Simulation summary

orthorhombic Mo1 Nb1 Ta1 (space group Imma, No. 74), lattice fixed to that of ZrNbMo by GGA-PBEsol → theoretical band gap Eg 0.00 eV
monoclinic O4 Sr1 Y1 (space group Cm, No. 8) by LDA+U (remark: doubtful: a missing or small moment may come from starting with too little spin, or none) → theoretical band gap Eg 0.00 eV
monoclinic La4 S2 Se1 Te3 (space group Pm, No. 6) by DSH → theoretical band gap Eg 2.04 eV
monoclinic Al1 Ca2 Ga3 (space group Cm, No. 8) by HSE06 → theoretical band gap Eg 0.00 eV
orthorhombic Al1 Ba1 Ga1 Se4 (space group Ama2, No. 40) by HSE06 → theoretical band gap Eg 3.40 eV
tetragonal TiSiO4 (titanium orthosilicate) (space group I-4m2, No. 119) by DD-RSH-CAM → theoretical band gap Eg 5.04 eV
tetragonal Ba1 Cu4 O4 Sr1 (space group I-4m2, No. 119) by GGA-PBEsol → theoretical band gap Eg 1.60 eV
hexagonal Al3 Zn1 (space group P-6m2, No. 187) by HISS → theoretical band gap Eg 0.00 eV
1T-hafnium disulfide, +1.5% equibiaxial strain in (0001), other strain components zero by LDA → theoretical band gap Eg 0.99 eV; vs measured: HfS2 (P-3m1): band gap = 1.96 eV (n-type)
MnS2 (space group P-3m1) by PBEsol+DMFT → theoretical band gap Eg 0.67 eV; vs measured: MnS2 (Pa-3): band gap = 2.0 eV (approximate value quoted from Zhou et al.)
Mg3ZnO4 (space group I-42m) by DD-RSH-CAM → theoretical band gap Eg 6.30 eV
CuPt-ordered Ga2PAs (space group R3m), -0.5% biaxial strain in the (0001) plane by TASK → theoretical band gap Eg 2.04 eV; vs measured: unstrained Ga2PAs (alloy, F-43m): band gap = 2.0 eV (300 K)
L12 Fe3Ga by HSEsol → theoretical band gap Eg 0.00 eV
tetragonal Au1 Pd1 Si2 Sr1 (space group I-4m2, No. 119) by HSE12s+SOC → theoretical band gap Eg 0.00 eV
orthorhombic Au1 Cu2 (space group Immm, No. 71) by HSE06 → theoretical band gap Eg 0.00 eV
tetragonal Hg1 Pt1 W1 (space group P4/nmm, No. 129) by WC → theoretical band gap Eg 0.00 eV